First-principles data

PET-OMAD-S (machine-learned potential) gives PbYAgS2Se (space group Cmcm, No. 63) a lowest optical phonon at the zone centre (negative if imaginary) of 12.79 cm⁻¹.
DFT (PBEsol) gives Hf2TaC2 (space group R-3m) a lowest optical phonon at the zone centre (negative if imaginary) of 90.53 cm⁻¹.
DFT (PBEsol) gives Ag2SnGeBr6 (space group R3, No. 146) a lowest optical phonon at the zone centre (negative if imaginary) of 28.78 cm⁻¹, a mean electronic relative permittivity of 6.364 and a long-wavelength refractive index (mean over directions) of 2.523.
PET-MAD-S 1.6 (machine-learned potential) predicts that Pb4Se2STe (space group Cm) (+1% uniaxial strain along [001]) has a lowest optical phonon at the zone centre (negative if imaginary) of 23.18 cm⁻¹.
DFT (r2SCAN) predicts that MgZnGa4O8 (space group R3m, No. 160) has a lowest optical phonon at the zone centre (negative if imaginary) of 134.0 cm⁻¹, a mean lattice thermal conductivity at 300 K of 19.85 W/(m K), a lattice thermal conductivity across the c axis at 300 K of 20.11 W/(m K), a lattice thermal conductivity along the c axis at 300 K of 19.34 W/(m K) and a mean lattice thermal conductivity at 300 K with a single isotope of each element of 20.12 W/(m K). Experimentally, Zn0.5Mg0.5Ga2O4 (alloy, spinel, Fd-3m) has a thermal conductivity of 10.34 W/(m K) (single crystal, 298 K).
DFT (r2SCAN) predicts that Cs2RbScF6 (space group Fm-3m, No. 225) has a lowest optical phonon at the zone centre (negative if imaginary) of -42.19 cm⁻¹, a mean electronic relative permittivity of 2.202, a long-wavelength refractive index (mean over directions) of 1.484 and a birefringence (extraordinary less ordinary index) of 0.000.
DFT (PBEsol) predicts that Rb2VCl3F (space group Immm, No. 71) (uniaxially strained by +0.8% along [001]) (remark: not the ground state) has a lowest optical phonon at the zone centre (negative if imaginary) of 45.93 cm⁻¹.
r2SCAN+rVV10 gives boron nitride (space group Fmm2, No. 42) a lowest optical phonon at the zone centre (negative if imaginary) of 767.2 cm⁻¹.
DFT (PBEsol) predicts that Al3PAs2 (space group P3m1) (+2% uniaxial strain along [1-100]) has a lowest optical phonon at the zone centre (negative if imaginary) of 64.41 cm⁻¹, a mean lattice thermal conductivity at 300 K of 45.37 W/(m K), a lattice thermal conductivity across the c axis at 300 K of 50.56 W/(m K), a lattice thermal conductivity along the c axis at 300 K of 34.98 W/(m K) and a mean lattice thermal conductivity at 300 K with a single isotope of each element of 45.37 W/(m K).
hybrid DFT (HSE06) predicts that TiNi2 (space group Fd-3m, No. 227) (uniaxially strained by -0.8% along [001]) has a lowest optical phonon at the zone centre (negative if imaginary) of -79.60 cm⁻¹.
PET-OMat-S (machine-learned potential) gives BaAuP (space group I41md, No. 109) a lowest optical phonon at the zone centre (negative if imaginary) of 44.70 cm⁻¹.
MACE-MPA-0 (machine-learned potential) predicts that BiAuF6 (space group Fm-3m, No. 225) has a lowest optical phonon at the zone centre (negative if imaginary) of 45.85 cm⁻¹.
rev-vdW-DF2 gives 4H-tin(IV) sulfide (space group P63mc, No. 186) a lowest optical phonon at the zone centre (negative if imaginary) of 28.74 cm⁻¹, a mean lattice thermal conductivity at 300 K of 9.046 W/(m K), a lattice thermal conductivity across the c axis at 300 K of 12.68 W/(m K), a lattice thermal conductivity along the c axis at 300 K of 1.771 W/(m K) and a mean lattice thermal conductivity at 300 K with a single isotope of each element of 9.232 W/(m K). As measured, SnS2 (P-3m1) has a thermal conductivity of 3.45 W/(m K) (nanostructure, 16 nm, in the basal plane, 295 K, microfabricated thermoelectric measurement platform).
DFT (PBEsol) gives Mg4N2ClI (space group R-3m, No. 166) a lowest optical phonon at the zone centre (negative if imaginary) of 53.44 cm⁻¹.
hybrid DFT (HSE06) predicts that BaRh3B2 (space group P6/mmm, No. 191) (+2% biaxial strain parallel to (0001), zero out-of-plane strain) has a lowest optical phonon at the zone centre (negative if imaginary) of 80.09 cm⁻¹.
DFT (r2SCAN) predicts that Nb2AgC (space group R-3m, No. 166) has a lowest optical phonon at the zone centre (negative if imaginary) of 71.15 cm⁻¹.
DFT (r2SCAN) gives InGaAl2P4 (space group P-42m, No. 111) (uniaxially strained by +2.4% along [001]) a lowest optical phonon at the zone centre (negative if imaginary) of 82.75 cm⁻¹.
DFT (PBEsol) gives NiSn (space group P63/mmc) (+0.75% uniaxial strain along [0001]) a lowest optical phonon at the zone centre (negative if imaginary) of 137.9 cm⁻¹.
PET-OMat-S (machine-learned potential) predicts that LaPdGe (space group I41md, No. 109) has a lowest optical phonon at the zone centre (negative if imaginary) of 52.98 cm⁻¹.
hybrid DFT (HSE06) predicts that Hf2W3 (space group R-3m, No. 166) has a lowest optical phonon at the zone centre (negative if imaginary) of 120.1 cm⁻¹.
HSE12s predicts that MnSnAl (space group P42/mmc) (remark: doubtful) has a lowest optical phonon at the zone centre (negative if imaginary) of -55.35 cm⁻¹.
r2SCAN+D3(BJ) predicts that 2H-tungsten(IV) selenide (shear strain of +3% between the [11-20] and [0001] directions) has a lowest optical phonon at the zone centre (negative if imaginary) of 20.40 cm⁻¹, a mean lattice thermal conductivity at 300 K of 38.51 W/(m K), a lattice thermal conductivity across the c axis at 300 K of 56.70 W/(m K), a lattice thermal conductivity along the c axis at 300 K of 2.122 W/(m K) and a mean lattice thermal conductivity at 300 K with a single isotope of each element of 41.51 W/(m K). In the lab, unstrained WSe2 (P63/mmc) shows a thermal conductivity of 40 W/(m K) (in the basal plane, 295 K, time-domain thermoreflectance) and a thermal conductivity of 2.45 W/(m K) (along c, 295 K, time-domain thermoreflectance).
DFT (r2SCAN) gives Fr2CsAgF6 (space group Fm-3m) (remark: doubtful) a lowest optical phonon at the zone centre (negative if imaginary) of -79.24 cm⁻¹.
GFN1-xTB (tight binding) gives In4N3P (space group P3m1, No. 156) a lowest optical phonon at the zone centre (negative if imaginary) of 34.95 cm⁻¹.